Simulation summary

Ga2S3 in Pmmn by r2SCAN+rVV10 -> volume 22.4 Å³/atom; vs experiment: Ga2S3 (Cc): volume = 21.34 Å³/atom (294 K, diffraction)
TiSrN2 in P4/nmm by r2SCAN -> holes' distance to the next band at their edge 0.00 eV, electrons' least distance to the next band, among the states near their edge 1.65 eV, holes' least distance to the next band, among the states near their edge 0.00 eV, distance from the electrons' edge to the other spin's 0.00 eV, distance from the holes' edge to the other spin's 0.00 eV
TeO2 in P21/c, temperature: 300, bands: hse06, carriers: holes, doping: 19 by AMSET (r2SCAN's bands fitted to HSE06's, with spin-orbit coupling) -> mobility of holes at 300 K by AMSET 13 cm²/(V s), mobility of holes at 300 K by AMSET along the second-best axis 14 cm²/(V s), share of polar phonons in the pure crystal's scattering of holes at 300 K 96 %, rate at which polar phonons scatter holes in the pure crystal at 300 K 115.2 per ps, mobility with 10¹⁹ holes per cm³ at 300 K by AMSET 15 cm²/(V s), conductivity with 10¹⁹ holes per cm³ at 300 K by AMSET 24 S/cm
SnCaCs2O4 in Pca21 by r2SCAN -> net moment 0.00 μB/atom
CaGe2P2 in R-3m by r2SCAN+rVV10 -> theoretical band gap 0.00 eV
CoMg2BaH8 in Pmmm by r2SCAN -> net moment 0.00 μB/atom
CaTe in Pm-3m by r2SCAN+rVV10 -> net moment 0.00 μB/atom
Cu2SrBaSi2 in P-3m1, wavelength: 633, thickness: 10 by r2SCAN, for the best-conducting or the mean polarisation -> energy of the lowest plasmon for the best-conducting or the mean polarisation 2.97 eV